Simulation summary

In experiments on TiO2 (P42/mnm), the ionisation energy is 8.2 eV ((110) face). When the (1 0 0) facet of rutile (TiO₂) (top layer O, then Ti, from the bulk band edges) is calculated with HSE06, the ionisation energy is 8.54 eV.

When the (1 0 1) facet of orthorhombic La₂CaO₄ (space group Pnma, no. 62) (top layer LaO, then Ca, from the bulk band edges) is calculated with r²SCAN, the ionisation energy is 4.62 eV.

When the (011̄1) facet of trigonal CoBaO₂ (space group P3₁21, no. 152) (top layer half a layer of O, then half a layer of Ba, half a layer of O and Co, from the bulk band edges) is calculated with HSE06, the ionisation energy is 4.03 eV.

When the (1 1 0) facet of monoclinic Mo₂Co₂NaO₁₀H₃ (space group C2/m, no. 12) (top layer H, then O, CoH (out of NaCoH) and O, from the bulk band edges) is calculated with r2SCAN+U, the ionisation energy is 5.37 eV.

When the (10-10) surface of CsSb(PO4)2 (space group P-3) (ending in O (out of PO2) over PO (out of PO2) and O, from the bulk band edges) is calculated with HSE06, the ionisation energy is 9.27 eV.

We ran HSE06 on the (1 1 0) facet of monoclinic W₂AgYO₈ (space group C2/m, no. 12) (top layer O, then O and YAgO₂, from the bulk band edges) and found that its ionisation energy is 7.45 eV.

We ran HSE06 on the (1 3 0) facet of orthorhombic V₂Mg₃O₈ (space group Cmce, no. 64) (top layer O (out of MgO₂), then MgO (out of MgVO), half a layer of O, V (out of MgVO), O, MgO (out of MgO₂) and O, from the bulk band edges) and found that its ionisation energy is 9.46 eV.

We ran r2SCAN+rVV10 on the (0 1 0) facet of perovskite ZrBaS₃ (space group Pnma, no. 62) (top layer BaS, then S, from the bulk band edges) and found that its ionisation energy is 4.28 eV.

When the (1 0 0) facet of triclinic C₆H₈Ag₂N₄O₆S (space group P1̄, no. 2) (top layer H, then O (out of HO), H (out of HO) and O, from the bulk band edges) is calculated with r2SCAN+rVV10, the ionisation energy is 5.58 eV.

When the (101̄4) facet of rhombohedral ZrLa₂CaO₆ (space group R3̄, no. 148) (top layer 2 O, then LaO, from the bulk band edges) is calculated with r²SCAN, the ionisation energy is 5.74 eV.

We ran HSE06 on the (0 1 0) facet of orthorhombic VBiO₄ (top layer 2 O, then Bi, from the bulk band edges) and found that its ionisation energy is 8.18 eV.

When the (0001) surface of Mn2TiO6 (space group P-31m) (ending in half a plane of Ti over 3 O, from the bulk band edges) is calculated with HSE06, the ionisation energy is 9.52 eV.

We ran r²SCAN on the (1 1 1̄) facet of monoclinic Ti₃La₂O₉ (space group C2/m, no. 12) (top layer half a layer of O, then LaTi₂O₂, 4 O and La₂Ti₂O₂, from the bulk band edges) and found that its ionisation energy is 6.88 eV.

We ran r²SCAN on the (101) surface of MgGa2SiN4 (space group I-42m) (ending in half a plane of Mg over N, from the bulk band edges) and found that its ionisation energy is 5.57 eV.

When the (001) surface of β-Ga2O3 (space group C2/m) (ending in O over Ga, from the bulk band edges) is calculated with HSE06, the ionisation energy is 9.21 eV.

We ran HSE06 on the (1 0 2̄) facet of monoclinic SnPO₃F (space group P2₁/c, no. 14) (top layer F (out of OF), then O (out of OF) and O, from the bulk band edges) and found that its ionisation energy is 7.41 eV.

We ran HSE06 on the (101̄4) facet of rhombohedral TlKO₂ (space group R3̄m, no. 166) (top layer O, then KTl, from the bulk band edges) and found that its ionisation energy is 5.31 eV.

We ran r²SCAN on the (1 0 0) facet of tetragonal CrLa₃N₅ (space group I4/mcm, no. 140) (top layer La, then 2 N, from the bulk band edges) (remark: The ionisation energy lies outside the usual range, so it may be wrong) and found that its ionisation energy is 1.74 eV.

We ran r²SCAN on the (0 0 1) facet of triclinic Al₂₂GdO₃₄ (space group P1̄, no. 2) (top layer 2 Al, then 8 O, from the bulk band edges) and found that its ionisation energy is 3.15 eV.

We ran HSE06 on the (110) surface of Cu2SiSe3 (space group Cmc21) (ending in CuSiSe2 over Cu2Se2, from the bulk band edges) and found that its ionisation energy is 5.63 eV.

We ran HSE06 on the (101̄0) facet of hexagonal Nd₃NaGeS₇ (space group P6₃, no. 173) (top layer S, then S and Nd, from the bulk band edges) (remark: 4f levels left out) and found that its ionisation energy is 6.45 eV.

We ran r²SCAN on the (0 0 1) facet of orthorhombic Cu₄SrS₃ (space group Cmcm, no. 63) (top layer Cu, then S, from the bulk band edges) and found that its ionisation energy is 5.12 eV.

We ran HSE06 on the (1 1 0) facet of orthorhombic InLa₃O₆ (space group Cmc2₁, no. 36) (top layer O, then La, from the bulk band edges) and found that its ionisation energy is 5.81 eV.

We ran r2SCAN+rVV10 on the (1 1 0) facet of triclinic SnK₂Se₃ (space group P1̄, no. 2) (top layer K, then Se, from the bulk band edges) and found that its ionisation energy is 4.97 eV.

When the (0 0 1) facet of triclinic SnVO₅P (space group P1̄, no. 2) (top layer half a layer of SnO, then SnO, from the bulk band edges) is calculated with r2SCAN+U, the ionisation energy is 4.60 eV.

We ran HSE06 on the (010) surface of SbPO4 (space group P21/m) (ending in O over SbPO2, from the bulk band edges) and found that its ionisation energy is 8.82 eV.

When the (1 0 0) facet of monoclinic V₃Mg₂O₈ (space group C2/m, no. 12) (top layer Mg, then 2 O, from the bulk band edges) is calculated with r2SCAN+U, the ionisation energy is 4.24 eV.

We ran r2SCAN+U on the (101̄4) facet of rhombohedral BaMnC₂O₆ (space group R3̄, no. 148) (top layer O, then O and O, from the bulk band edges) and found that its ionisation energy is 5.26 eV.

We ran HSE06 on the (1 0 0) facet of monoclinic ZrCu₂Te₂S (space group C2/m, no. 12) (top layer Cu, then TeS, from the bulk band edges) and found that its ionisation energy is 4.77 eV.

We ran r2SCAN+U on the (001) surface of Ca2GaMoO6 (space group P21/c) (ending in 2 O over GaMo, from the bulk band edges) and found that its ionisation energy is 5.22 eV.

We ran r²SCAN on the (1 0 1) facet of monoclinic BaF₄ (space group P2₁/m, no. 11) (top layer 0.5 F (out of 2 F), then 1.5 F (out of 2 F) and Ba, from the bulk band edges) and found that its ionisation energy is 8.34 eV.

We ran r²SCAN on the (2 1 0) facet of cubic YRbCs₂F₆ (space group Fm3̄m, no. 225) (top layer F, then RbYF₂, from the bulk band edges) and found that its ionisation energy is 7.59 eV.